DFT results

When 1T-SnSSe (+1% biaxial strain parallel to (0001)) is calculated with PET-OMAD-S+D3(BJ) (machine-learned potential), the V/N is 22.4 Å³/atom.
When tetragonal MgNaSb [P4/nmm] (biaxially strained by -3.6% in the (001) plane, cell otherwise fixed) is calculated with MS2, the calculated band gap is 1.03 eV.
We ran DFT (PBEsol) on orthorhombic AlCoTa [Cmmm] (at 4.5 gigapascals) and found that its V/N is 13.6 Å³/atom.
We ran DFT (PBE) on KTaO3 [Pm-3m] (-1.6% biaxial strain in the (001) plane) and found that its one-third of the trace of the high-frequency dielectric tensor is 5.307, its directionally averaged long-wavelength refractive index is 2.304 and its signed birefringence (n_ε − n_ω) is 0.013. Measurements on unstrained KTaO3 (Pm-3m) find an electronic permittivity of 4.592. Measurements on unstrained KTaO3 (cubic perovskite, Pm-3m) find a refractive index of 2.24 (at 633 nm, 298 K).
We ran r2SCAN meta-GGA on tetragonal ZrTi3CrN5 [I4mm] and found that its magnetic moment per atom is 0.25 Bohr magnetons per atom.
When monoclinic VTi3B4 [Pm] (+1% biaxial strain parallel to (001)) is calculated with vdW-DF2, the mean density of states in a window of roughly ±0.2 eV centred on E_F is 0.540 states/eV per atom, the energy difference ΔE with respect to the unstrained lattice is 3.260 meV/atom and the avg. in-plane stress (+ = tension) is 4.397 GPa.
We ran GLLB-SC on WMoSe3Te [P3m1] (-2.4% uniaxial strain along [0001]) and found that its calculated smallest valence-to-conduction band gap at the same k-point is 1.489 eV.
We ran DFT (PBE) on hexagonal HgCaAs [P63/mmc] and found that its V/N is 25.0 Å³/atom.
We ran r2SCAN meta-GGA on trigonal ZnPbS2 [P3m1] and found that its average electron effective mass is 0.45 m_e.
When orthorhombic AlGaLi2Ge2 [Ima2] is calculated with DFT (PBE), the D_calc is 3.860 g cm⁻³, the average nearest-neighbor distance is 2.608 Å, the lattice parameter a is 8.538 Å, the b is 8.539 Å and the length of lattice vector c is 12.08 Å.
We ran MACE-MPA-0 (machine-learned potential) on Ba2HfPbO6 [P4/mmm] and found that its V/N is 15.6 Å³/atom.
We ran DFT (PBE) on orthorhombic Hf2LaNaSe6 [Amm2] and found that its V/N is 28.7 Å³/atom.
When monoclinic AlCuAg2 [P2/m] is calculated with PET-MAD-S 1.6 (machine-learned potential), the V/N is 15.2 Å³/atom.
When hexagonal ordered Hf0.5Zr0.5N [P-6m2] (+1.5% biaxial strain parallel to (0001)) is calculated with DFT (PBE), the mean density of states in a window of roughly ±0.4 eV centred on E_F is 0.249 states/eV per atom, the energy difference ΔE with respect to the unstrained lattice is 9.577 meV/atom and the avg. in-plane stress (+ = tension) is 8.486 GPa.
We ran DFT (PBEsol) on monoclinic AlGa2InSe6 [Cm] and found that its V/N is 23.1 Å³/atom.
When wurtzite MgO [P63mc] (+3% biaxial strain in the (11-20) plane, other dimensions held) is calculated with r2SCAN meta-GGA, the average electron effective mass is 0.35 m_e.
When tetragonal Zr2SrPbO6 [P4/mmm] is calculated with SevenNet-0 (machine-learned potential), the enthalpy of formation is -2.82 eV atom⁻¹.
When a nanosheet of BN (both in-plane lattice constants changed by +2%) is calculated with DFT (PBE), the EA is 1.40 eV.
When hexagonal close-packed Ni (magnetic moments reversed on every other (11-20) plane) is calculated with DFT (PBE) (remark: doubtful: the average over energy may be far from the value at the Fermi level itself, and can even change the other way), the mean density of states in a window of roughly ±0.4 eV centred on E_F is 2.253 states/eV per atom.
We ran rev-vdW-DF2 on GeSb2SeTe3 [Cm] (-3% biaxial strain in the (010) plane) and found that its V/N is 28.6 Å³/atom.
When wurtzite AlSb [P63mc] is calculated with DFT (PBEsol), the calculated band gap is 0.97 eV. In the lab, AlSb (F-43m) shows a band gap of 1.68 eV (27 K).
When monoclinic AlScRb6O6 [Cm] is calculated with DFT-LDA, the average electron effective mass is 0.42 m_e.
We ran HSE06@PBE on AlBNP [P-6m2] (+4.5% shear strain between [1-100] and [11-20]) and found that its calculated band gap is 1.40 eV.
We ran r2SCAN meta-GGA on a nanosheet of HfSSe (remark: doubtful) and found that its ionization energy is 5.98 eV.